{"compound": "rock-salt EuS", "method": "revPBE", "elastic tensor component C33 [GPa]": 117, "elastic tensor component C44 [GPa]": 27.9, "elastic tensor component C66 [GPa]": 27.9, "experiment": "C44 = 27.3 GPa (cubic, 77 K)"}
{"compound": "C-type Y2O3", "method": "BLYP", "cell volume per atom [Å^3/atom]": 16, "experiment": "volume = 14.91 Å³/atom (diffraction)"}
{"compound": "defect chalcopyrite CdGa2S4", "space_group": "I-4", "method": "HSEsol", "lattice parameter along the a axis [Å]": 5.536, "cell parameter along the c axis [Å]": 10.130, "experiment": "a = 5.577, c = 10.08 Å (thiogallate)"}
{"compound": "BaFeSi4O10", "space_group": "P4/ncc", "method": "r2SCANh", "G (polycrystalline average) [GPa]": 29.8, "isotropic Young's modulus [GPa]": 80.6, "aggregate Poisson's ratio": 0.353, "elastic tensor component C11 [GPa]": 174, "elastic tensor component C12 [GPa]": 98.6, "elastic tensor component C13 [GPa]": 61.4}
{"compound": "zinc-blende CdS", "space_group": "F-43m", "method": "AM05", "G (polycrystalline average) [GPa]": 18.9, "isotropic Young's modulus [GPa]": 51.0, "aggregate Poisson's ratio": 0.354, "elastic tensor component C11 [GPa]": 72.4, "elastic tensor component C12 [GPa]": 51.2, "elastic tensor component C13 [GPa]": 51.2, "experiment": "CdS (P63mc): shear modulus = 15 GPa; CdS (hexagonal, P63mc): Young's modulus = 42 GPa (polycrystal, 293 K), Poisson's ratio = 0.38 (293 K, polycrystal average from single-crystal data)"}
{"compound": "pyrochlore Nd2Zr2O7", "method": "revPBE+D3", "enthalpy of formation [eV atom⁻¹]": -3.4, "experiment": "formation enthalpy = -967.24 kcal/mol (298 K)"}
{"compound": "Heusler Pd2HfAl", "space_group": "Fm-3m", "method": "PBE0", "cell volume per atom [Å^3/atom]": 16}
{"compound": "NaMgF3", "space_group": "Pnma", "system": "on the r2SCAN structure", "method": "RPA", "remark": "on PBEsol's orbitals, and not r²SCAN's", "bulk modulus [GPa]": 77, "experiment": "bulk modulus = 75.6 GPa (single crystal, Brillouin scattering)"}
{"compound": "CsLu7S11", "space_group": "Cmce", "system": "using the r2SCAN-rVV10 relaxed structure", "method": "r2SCANh", "computed minimum direct energy gap [eV]": 2.89}
{"compound": "rock-salt SnTe", "space_group": "Fm-3m", "method": "HSE06", "remark": "perhaps up to 10% too high, since a strain may close the gap in r²SCAN, which corrects its k-mesh", "elastic tensor component C33 [GPa]": 128, "elastic tensor component C44 [GPa]": 18.5, "elastic tensor component C66 [GPa]": 18.5, "experiment": "C44 = 11.72 GPa (298 K)"}
{"compound": "SrHI3O9", "space_group": "P21/c", "system": "based on the r2SCAN crystal structure", "method": "CAM-B3LYP", "computed minimum direct energy gap [eV]": 7.59}
{"compound": "Ba4Cu3Ge20", "space_group": "Pm-3n", "method": "BLYP", "lattice parameter along the a axis [Å]": 11.068, "experiment": "a = 10.676 Å (diffraction)"}
{"compound": "zircon-type HoPO4", "method": "optB86b-vdW", "G (polycrystalline average) [GPa]": 66.4, "isotropic Young's modulus [GPa]": 174, "aggregate Poisson's ratio": 0.311, "elastic tensor component C11 [GPa]": 290, "elastic tensor component C12 [GPa]": 31.9, "elastic tensor component C13 [GPa]": 100, "experiment": "Young's modulus = 170 GPa (polycrystal, 98% dense), Poisson's ratio = 0.299 (polycrystal, 98% dense)"}
{"compound": "α-BeSO4", "method": "PBE0", "lattice parameter along the a axis [Å]": 4.567, "cell parameter along the c axis [Å]": 6.914, "experiment": "a = 4.493, c = 6.894 Å (tetragonal)"}
{"compound": "AlSb", "space_group": "F-43m", "method": "SCAN", "enthalpy of formation [eV atom⁻¹]": -0.2, "experiment": "formation enthalpy = -50.4 kJ/mol"}
{"compound": "UO2", "space_group": "Fm-3m", "system": "lattice parameters and atomic positions from r2SCAN+U", "method": "r2SCANh", "computed minimum direct energy gap [eV]": 1.80, "experiment": "band gap = 2.3 eV"}
{"compound": "V2GeC", "space_group": "P63/mmc", "method": "r2SCAN+D3", "elastic tensor component C33 [GPa]": 322, "elastic tensor component C44 [GPa]": 176, "elastic tensor component C66 [GPa]": 87.6}
{"compound": "Fe2(SeO3)3", "space_group": "P63/m", "method": "vdW-DF-cx", "enthalpy of formation [eV atom⁻¹]": -1.0, "experiment": "Fe2(SeO3)3 (phase not stated): formation enthalpy = -1706.2 kJ/mol (298 K)"}
{"compound": "orthorhombic ZnSb", "space_group": "Pbca", "method": "revPBE", "cell volume per atom [Å^3/atom]": 26, "experiment": "volume = 24.41 Å³/atom (diffraction)"}
{"compound": "pyrite-type CoSe2", "method": "HSEsol", "lattice parameter along the a axis [Å]": 5.835, "experiment": "a = 5.86 Å (cP12)"}
{"compound": "ilmenite CoTiO3", "method": "HSE06+D3", "remark": "D3 may have made this false", "enthalpy of formation [eV atom⁻¹]": -2.5, "experiment": "formation enthalpy = -1207.5 kJ/mol (trigonal, 298 K)"}
{"compound": "monoclinic CuO", "method": "r2SCAN+rVV10", "computed band-gap energy [eV]": 0.4}
{"compound": "orthorhombic LaGaO3", "space_group": "Pnma", "method": "r2SCAN+D3", "lattice parameter along the a axis [Å]": 5.481, "b-axis length [Å]": 7.754, "cell parameter along the c axis [Å]": 5.510, "experiment": "a = 3.875 Å (perovskite, on the paper's own axes)"}
{"compound": "Sm4GaSbS9", "space_group": "Aea2", "method": "PBEsol", "cell volume per atom [Å^3/atom]": 22, "experiment": "volume = 22.52 Å³/atom (293 K, diffraction)"}
{"compound": "B33 ZrPd", "method": "OFR2", "cell volume per atom [Å^3/atom]": 19}
{"compound": "MgCu2-type TmPt2", "method": "r2SCAN+D4", "remark": "4f moments left out", "total magnetic moment per atom [μB per atom]": 0.0}
{"compound": "monoclinic TlGaSe2", "method": "PBEsol", "lattice parameter along the a axis [Å]": 10.742, "b-axis length [Å]": 10.745, "cell parameter along the c axis [Å]": 15.511, "β [deg]": 99.83, "experiment": "a = 10.772, b = 10.771, c = 15.636 Å (monoclinic layered, literature crystal structure, on the paper's own axes)"}
{"compound": "tetragonal BaMoO4", "system": "based on the r2SCAN crystal structure", "method": "G0W0 from HSE06", "computed minimum direct energy gap [eV]": 6.96, "experiment": "optical gap = 4.47 eV (scheelite, powder, ball-milled 30 min at 850 rpm, crystallite size 27 nm, UV-Vis absorption)"}
{"compound": "wurtzite BeO", "method": "r2SCANh", "cell volume per atom [Å^3/atom]": 7, "experiment": "volume = 6.90 Å³/atom (diffraction)"}
{"compound": "C15 GdFe2", "space_group": "Fd-3m", "method": "r2SCAN+D4", "lattice parameter along the a axis [Å]": 7.360, "experiment": "a = 7.4 Å (X-ray diffraction)"}
{"compound": "D019 Mn3Ge", "method": "PBE0", "cell volume per atom [Å^3/atom]": 16}
{"compound": "chalcopyrite CuGaS2", "method": "PBE0", "computed band-gap energy [eV]": 2.8, "experiment": "band gap = 2.43 eV"}